- chalcopyrite CuGaS2 (I-42d): r2SCAN volume 18.6 Å³ per atom [expt.: volume 18.72 Å³/atom (diffraction)]
- RbAgTe (rubidium silver telluride) (P63/mmc): a fit to the RPA's screening (on r2SCAN's bands) inverse range of the screening 1.14 Å⁻¹
- Ba3SbI3 (Pmmm): r2SCAN electronic permittivity by r2SCAN 4.60
- MgPdAl intermetallic (Pnma): PBE net magnetic moment 0.00 μB per atom
- BaIn3Al intermetallic (I4mm): PBEsol density 6.17 g/cm³, states at Fermi level 0.22 per eV per atom
- calcite LuBO3 (R-3c): r2SCAN electronic permittivity 3.26, lowest optical vibration at Γ 104 cm⁻¹, highest vibration at Γ, with the longitudinal shift 1377 cm⁻¹
- BaCdS2 (barium cadmium sulfide) (Cmc21): vdW-DF-cx formation energy -1.44 eV per atom
- Cs2Ag2ZrTe4 (cesium silver zirconium telluride) (C222): r2SCAN volume 37.6 Å³ per atom [expt.: volume 35.74 Å³/atom (diffraction)]
- LaBi2O4I (P4/mmm): r2SCAN, of the electrons alone, at long wavelengths birefringence 0.246, refractive index 2.470
- Al1 In3 S1 Se5 (P1): r2SCAN+rVV10 volume 27.6 Å³ per atom
- PuPt4Ge12 (Im-3): r2SCAN largest atomic moment 5.19 μB, magnetisation 0.00 T, size of the spin polarisation at Fermi level 0.0 %, lead of parallel spins over the best other order -28 meV per magnetic atom
- B1 C4 Na1 O8 (P4/nbm): r2SCAN density 2.17 g/cm³, cohesive energy 5.80 eV/atom
- Sc4Se5 (scandium selenide) (I4/m): r2SCAN density 4.79 g/cm³, energy above competing phases 15 meV/atom, cohesive energy 5.13 eV/atom, states at Fermi level 0.43 per eV per atom
- SrAg2GeS4 (I-42m): r2SCAN volume 22.6 Å³ per atom
- CaLuNi intermetallic (Pmmn): r2SCAN, from the optical spectrum plasma energy of the free electrons 3.18 eV
- CaPdH2 (P4/mmm): PBEsol volume 11.7 Å³ per atom
- Fe3Rh2Ga intermetallic (P-3m1): PBE volume 13.1 Å³ per atom
- Ac2CdSe4 (Fd-3m): r2SCAN, of the electrons alone, at long wavelengths birefringence 0.000, refractive index 2.415
- CaSnSe2 (calcium tin selenide) (R-3m): HSE06 formation energy -1.26 eV per atom
- Ca3MoO6 (calcium molybdenum oxide) (P21/c): HSE06 (remark: without LO-TO splitting) highest zone-center phonon frequency 804 cm⁻¹
- Cl2 O6 Sr1 (Fdd2): r2SCAN+rVV10 net magnetic moment 0.00 μB per atom
- LiBeI3 (lithium beryllium iodide) (C2/m): r2SCAN+rVV10 formation energy -0.91 eV per atom
- NaTl3Se4 (I422): r2SCAN+rVV10 volume 26.9 Å³ per atom
- Bi1 Br1 Li2 Se2 (P-3m1): PBEsol volume 22.6 Å³ per atom